Computed values

Q: What does PBEsol give for HfW2MoSi4 in Pmmm (at 10 GPa)?
A: The unit-cell parameter a is 3.277 Å, the cell length b is 4.483 Å, the length of lattice vector c is 7.720 Å, the ρ_calc is 11.05 g cm⁻³, the average nearest-neighbor distance is 2.511 Å and the average distance from the W site to its 12 nearest neighbors is 2.756 Å.

Q: What does PBE give for triclinic YInGeSiO₇ in P1, No. 1 (-1% (001) biaxial strain)?
A: The unit-cell parameter a is 4.816 Å, the cell length b is 5.563 Å, the length of lattice vector c is 5.730 Å, the ρ_calc is 4.756 g cm⁻³, the average nearest-neighbor distance is 1.783 Å and the d_min(Ge–first shell) is 1.750 Å.

Q: What does rVV10 give for herzenbergite (SnS)?
A: The unit-cell parameter a is 11.53 Å, the cell length b is 4.066 Å, the length of lattice vector c is 4.431 Å, the ρ_calc is 4.823 g cm⁻³ and the average nearest-neighbor distance is 2.681 Å.
In experiments on SnS (Pnma), a = 11.4, b = 4.091, c = 4.21 Å (diffraction, on the paper's own axes) and the density is 5.197 g/cm³ (herzenbergite, calculated from cell, X-ray).

Q: What does r2SCAN+D3(BJ) give for monoclinic WMoS₂Se₂ in Cm, No. 8 (+0.75% (100) biaxial strain)?
A: The unit-cell parameter a is 12.83 Å, the cell length b is 3.260 Å, the length of lattice vector c is 11.29 Å, the ρ_calc is 7.141 g cm⁻³, the average nearest-neighbor distance is 2.446 Å and the d_min(S–first shell) is 2.395 Å.